Simulation summary

## In₄AsPSb₂ (space group I4̄)
DFT (PBEsol) results
average volume per atom: 30.4 A^3/atom

## Zn₃CdMg₂Se₆ (space group P3m1), fixed Mg₂CdZn₃S₆ cell
HSE06 hybrid DFT results
calculated direct gap E_g,dir: 2.780 eV

## CaSr₃SO₃ (space group Amm2)
AM05 results
formation energy per atom: -2.69 eV/atom

## SnSTe (space group I212121), -2% uniaxial strain along [100]
PBEsol+D3 results
remark: doubtful: it relaxed to a cell whose proportions differ from the given one's by over 8%
calculated energy band gap: 0.29 eV

## Nowotny–Juza ZnLiAs, at 3 gigapascals
DFT (PBEsol) results
average volume per atom: 16.2 A^3/atom

## Ga₈P₇As (space group F4̄3m)
PET-MAD-S 1.6+D3(BJ) (machine-learned potential) results
formation energy per atom: -0.50 eV/atom

## SnGe (space group Cm)
PET-MAD-S 1.6 (machine-learned potential) results
lowest optical-branch frequency at the BZ center (negative for an imaginary mode): 38.18 cm-1

## InAgTe₂ (space group I4̄2m), (110) biaxial strain, ε = +1%
DFT (PBEsol) results
remark: without LO-TO splitting
ω_max(Γ): 212 cm-1
experimental value: unstrained InAgTe2 (I-42d): highest zone-centre phonon = 168 cm⁻¹ (far-infrared reflectivity)

## GaAlB2N4 (space group Amm2)
MACE-MPA-0+D3(BJ) (machine-learned potential) results
remark: without LO-TO splitting
ω_max(Γ): 877 cm-1

## PbGe₇ (space group R3)
GFN1-xTB (tight binding) results
average volume per atom: 23.9 A^3/atom

## Pd₂Nb (space group Immm), (100)-plane biaxial strain: -3%, cell clamped out of plane
optB88-vdW results
calculated energy band gap: 0.00 eV

## 9R perovskite BaSiO₃, (112̄0) biaxial strain, ε = +2.4%
r2SCAN meta-GGA results
energy difference ΔE with respect to the unstrained lattice: 14.20 meV per atom
average in-plane normal stress (+ tensile, − compressive): 7.645 GPa

## Mo₂ZrTaP₄ (space group Pmm2)
DFT (PBEsol) results
intrinsic resistivity at 300 K: 33.0 micro-ohm cm

## TlSbF₆ (space group C2/m), (001) biaxial strain, ε = -0.5%
DFT (PBEsol) results
distance from Sb to its farthest first-shell neighbor: 1.911 angstrom

## LiCsSe (space group P6̄m2), fixed CsLiS cell
HSE06 hybrid DFT results
calculated direct gap E_g,dir: 3.125 eV

## SrO₂ (space group Cmcm)
evGW@r2SCAN results
calculated direct gap E_g,dir: 6.812 eV

## AlCuLaSi₂ (space group I4mm)
DFT (PBEsol) results
average volume per atom: 17.9 A^3/atom

## Al₂In₄NSb₅ (space group Pm)
rev-vdW-DF2 results
density of electronic states g(E) within roughly 0.4 eV on either side of the Fermi level: 0.196 states/eV per atom

## MgPbC4N4S4 (space group I-4)
r2SCAN meta-GGA results
ρ_calc: 2.713 g/cm^3
average nearest-neighbor distance ⟨d_NN⟩: 1.487 angstrom
lattice parameter a: 11.70 angstrom
c lattice constant: 4.152 angstrom
⟨d⟩ from the Pb site to its 4 NNs: 2.893 angstrom

## Al₅IrTi (space group P4/mmm)
HSE06 hybrid DFT results
C44: 68.13 GPa
ν_VRH: 0.265
polycrystalline longitudinal sound velocity: 6.370 km s⁻¹
v_t (polycrystal): 3.602 km s⁻¹
Θ_D (elastic): 472.1 K

## C₃BrN (space group P2₁/m)
rVV10 results
calculated direct gap E_g,dir: 3.369 eV

## wurtzite BeO (space group P6₃mc), +6.75% [11̄00]/[112̄0] shear strain
r2SCAN+D3(BJ)-ATM results
lowest optical-branch frequency at the BZ center (negative for an imaginary mode): 331.1 cm-1
one-third of the trace of the high-frequency dielectric tensor: 2.953
isotropically averaged refractive index n(λ → ∞): 1.718
experimental value: unstrained BeO (P63mc): electronic permittivity = 2.95 (square of refractive index); unstrained BeO (bromellite (wurtzite type), P63mc): refractive index = 1.719 (at 589 nm)

## NbInO₄ (space group P2/c), at 8 gigapascals
CHGNet 0.3.0 (machine-learned potential) results
lowest optical-branch frequency at the BZ center (negative for an imaginary mode): 80.95 cm-1

## Ni₆Y₂B (space group Fm3̄m)
SevenNet-l3i5 (machine-learned potential) results
average volume per atom: 13.2 A^3/atom